CoRh₅Ti₄Zr₂ [I4/mmm] by DFT-PBEsol -> volume per atom 15.1 Å^3/atom
Zr2PtSi2 [Immm] by DFT-PBEsol -> volume per atom 16.6 Å^3/atom
strontium metatantalate [P3̄1m] by MACE-MPA-0 (machine-learned potential) -> volume per atom 14.9 Å^3/atom; vs experimental value: SrTa2O6 (Pnma): volume = 13.12 Å³/atom (diffraction)
NaLiO2 [P-6m2] by hybrid DFT (HSE06) -> volume per atom 11.0 Å^3/atom
L12 CrPt3 [Pm-3m] by DFT-PBEsol -> volume per atom 14.4 Å^3/atom; vs experimental value: volume = 14.52 Å³/atom (diffraction)
GaHf₂Zn₂ [Cmmm] by PET-MAD-S 1.6 (machine-learned potential) -> volume per atom 16.9 Å^3/atom
Hg₂MgSSeTe [Cm] by DFT-PBEsol -> volume per atom 28.5 Å^3/atom
Fe2HfF8 [I-42m] by DFT (r2SCAN) -> volume per atom 11.7 Å^3/atom
Ag₆CsRbTe₄ [C2/m] by MACE-MPA-0 (machine-learned potential) -> volume per atom 39.3 Å^3/atom
Ag3Cu2 [I4/mmm] by r²SCAN+D4 -> volume per atom 14.7 Å^3/atom
BSb [P42/mnm] by hybrid DFT (HSE06) -> volume per atom 18.9 Å^3/atom
CoPt4Ni4 [I4/mmm] by PET-OMat-S (machine-learned potential) -> volume per atom 13.2 Å^3/atom
CSi₈Sn [Cm] by DFT-PBEsol -> volume per atom 18.9 Å^3/atom
NbCoTe2 [Cmce] by rVV10 -> volume per atom 23.1 Å^3/atom; vs experimental value: volume = 22.05 Å³/atom (diffraction)
AlNa₂ScTe₄ [P2/m] by PET-OMat-S (machine-learned potential) -> volume per atom 28.7 Å^3/atom
AlAsBa₂Sn [P2₁/m] by MACE-MPA-0 (machine-learned potential) -> volume per atom 36.5 Å^3/atom
Fe₂NiPt₂Si₂ [Cm] by DFT (r2SCAN) -> volume per atom 12.9 Å^3/atom
AsBe₂PSr [I4mm] by DFT (r2SCAN) -> volume per atom 17.7 Å^3/atom
Cd₆Mg₃S₂Te₈Zn [P1] by DFT-PBEsol (remark: doubtful: it relaxed to a cell whose proportions differ from the given one's by over 8%) -> volume per atom 31.0 Å^3/atom
Al₆P₅Sb [C2] by hybrid DFT (HSE06) -> volume per atom 21.8 Å^3/atom
Ba₂CaSr₆ [C2/m] by DFT (r2SCAN) -> volume per atom 57.0 Å^3/atom
CoCu₄Pt₂ [Immm] by EAM (force field) -> volume per atom 12.0 Å^3/atom
CoCuPt [I4mm] by DFT-PBEsol -> volume per atom 12.5 Å^3/atom
CuGaTe2 [P3m1] by PET-OMat-S (machine-learned potential) -> volume per atom 28.4 Å^3/atom
AlZn₄ [C2/m] by DFT (r2SCAN) -> volume per atom 14.7 Å^3/atom
Li2PbO3 [C2/c] by MACE-MPA-0 (machine-learned potential) -> volume per atom 11.3 Å^3/atom
CdSe₄Sn₃ [R3̄m] by PET-OMat-S (machine-learned potential) -> volume per atom 26.8 Å^3/atom
LaLu₂NbO₇ [Cmcm] by hybrid DFT (HSE06) -> volume per atom 13.3 Å^3/atom
Ge₃Ru₄Ti [I4/mmm] by MACE-MPA-0 (machine-learned potential) -> volume per atom 13.9 Å^3/atom
Cu₂In₂Sb [C2/m] by DFT-PBEsol -> volume per atom 20.2 Å^3/atom
Al₄AsIn₄P₅Sb₂ [P1] by SevenNet-l3i5+D3(BJ) (machine-learned potential) -> volume per atom 25.1 Å^3/atom
Mn2GaB2 [Cmmm] by SevenNet-l3i5 (machine-learned potential) -> volume per atom 9.3 Å^3/atom